{"formula": "TiTaW3", "sg": "Fmm2", "xc": "MACE-MPA-0 (machine-learned potential)", "ΔEf [eV atom⁻¹]": -0.04}
{"formula": "hafnium niobium nitride (HfNb3N2)", "sg": "P4mm", "xc": "DFT (PBEsol)", "lowest optical phonon frequency at Γ (imaginary shown as negative) [cm-1]": 112.9}
{"formula": "InSb", "sg": "Cmcm", "experimental value": "InSb (F-43m): volume 33.98 Å³/atom (diffraction)", "xc": "MACE-MPA-0 (machine-learned potential)", "mean atomic volume [Å³/atom]": 29.4}
{"formula": "Sc2In3YP6", "sg": "P3m1", "xc": "DFT-LDA", "mean atomic volume [Å³/atom]": 19.6}
{"formula": "Co7Cu", "sg": "Fm-3m", "case": "on the lattice of Pd7Cu", "xc": "SevenNet-0 (machine-learned potential)", "isotropic aggregate VP [km s⁻¹]": 3.247, "aggregate shear-wave velocity VS [km s⁻¹]": 2.027, "θD from the mean sound velocity [K]": 269.1}
{"formula": "TiCr2AlC2 (chromium titanium aluminum carbide)", "sg": "P6_3/mmc", "case": "+1% uniaxial strain along [0001]", "xc": "HSE06 hybrid DFT", "density of states within about 0.4 eV of the Fermi energy [states/eV per atom]": 0.260, "DOS spin polarization near EF [%]": 16.36, "highest spin moment of any atom [μ_B]": 2.157}
{"formula": "Mg2PtAl intermetallic", "sg": "P6_3/mmc", "xc": "HSE06 hybrid DFT", "lowest optical phonon frequency at Γ (imaginary shown as negative) [cm-1]": 74.75}
{"formula": "MnNi2Al5 intermetallic", "sg": "I4/mmm", "xc": "WC", "total magnetic moment per atom [Bohr magnetons per atom]": 0.28}
{"formula": "Pb5CdSeTe5", "sg": "P3m1", "case": "-0.8% biaxial strain in the (0001) plane", "xc": "HSE06 hybrid DFT", "theoretical band gap [eV]": 1.01}
{"formula": "Cd3MgZn2Se5Te", "sg": "Cm", "case": "+2.25% shear strain between [100] and [010]", "xc": "HSE06 hybrid DFT", "theoretical band gap [eV]": 1.85}
{"formula": "Co6BSnPb", "sg": "P4/nmm", "xc": "SevenNet-l3i5 (machine-learned potential)", "Voigt–Reuss–Hill shear modulus [GPa]": 46.79, "Young's modulus (Voigt–Reuss–Hill average) [GPa]": 127.0, "maximum zone-centre vibrational frequency of the computational cell [cm-1]": 652.6, "total energy with respect to the F-43m-ordered phase [meV/atom]": 1.813, "ν (Hill average)": 0.357, "isotropic aggregate VP [km s⁻¹]": 4.519}
{"formula": "C5H6N2O5", "sg": "P-1", "case": "-1.2% biaxial strain in the (001) plane", "xc": "r2SCAN+D3(BJ)", "electron effective mass m* [m₀]": 5.05}